{"compound": "ZnGaAlO4", "space_group": "Imma", "system": "+1% biaxial strain in the (001) plane", "method": "HSE06@PBE", "calculated bandgap energy [eV]": 4.96}
{"compound": "tetragonal ordered GaP0.25As0.75", "space_group": "I-42m, tetragonal", "system": "-3% biaxial strain in the (001) plane", "observed": "GaP0.25As0.75 (alloy, F-43m): band gap 1.72 eV (film, photoluminescence)", "method": "HSE06@PBE", "calculated bandgap energy [eV]": 1.38}
{"compound": "HfCo6Ge6", "space_group": "P6/mmm", "system": "+2.4% biaxial strain in the (0001) plane, other dimensions held", "method": "GGA-PBE", "calculated bandgap energy [eV]": 0.00}
{"compound": "orthorhombic In7Au4Sb", "space_group": "Amm2, orthorhombic", "system": "at 3 GPa", "method": "LDA", "calculated bandgap energy [eV]": 0.00}
{"compound": "SbAlSe2Te", "space_group": "R3m", "system": "on the lattice of SbGaSe2Te", "method": "PBE+D3(BJ)", "calculated bandgap energy [eV]": 0.36}
{"compound": "BiSbSTe2", "space_group": "R3m", "system": "+2.4% biaxial strain in the (0001) plane, other dimensions held", "method": "LDA", "calculated bandgap energy [eV]": 0.48}
{"compound": "B1 MgSe", "observed": "MgSe (zincblende, F-43m): band gap 4.0 eV", "method": "HSE", "calculated bandgap energy [eV]": 2.69}
{"compound": "ZnO", "space_group": "F-43m", "observed": "band gap 3.27 eV (zinc blende)", "method": "PBE0", "calculated bandgap energy [eV]": 3.03}
{"compound": "rhombohedral Cu3AgO2", "space_group": "R-3m, rhombohedral", "method": "GW (G0W0 from PBE)", "calculated bandgap energy [eV]": 1.42}
{"compound": "CdCl2", "system": "2D sheet, +0.8% biaxial strain in its plane", "method": "HSE", "calculated bandgap energy [eV]": 5.24}
{"compound": "stishovite (SiO2)", "system": "-3% uniaxial strain along [100]", "observed": "unstrained SiO2 (P42/mnm): optical gap 8.75 eV (single crystal, 290 K, optical absorption threshold)", "method": "r²SCAN", "calculated bandgap energy [eV]": 6.27}
{"compound": "monoclinic Al3GaN2P2", "space_group": "Pm, monoclinic", "method": "GGA-PBEsol", "calculated bandgap energy [eV]": 0.56}
{"compound": "trigonal Sr2H3I", "space_group": "P-3m1, trigonal", "system": "-2% uniaxial strain along [1-100]", "method": "HSE06@PBE", "calculated bandgap energy [eV]": 3.01}
{"compound": "monoclinic Ni2PtVSi4", "space_group": "Pm, monoclinic", "method": "GGA-PBEsol", "calculated bandgap energy [eV]": 0.00}
{"compound": "ScInN2", "space_group": "P3m1", "method": "GW (G0W0 from PBE)", "calculated bandgap energy [eV]": 1.70}
{"compound": "BaPd2Ge2", "space_group": "I4/mmm", "system": "at 8 GPa", "method": "LDA", "calculated bandgap energy [eV]": 0.00}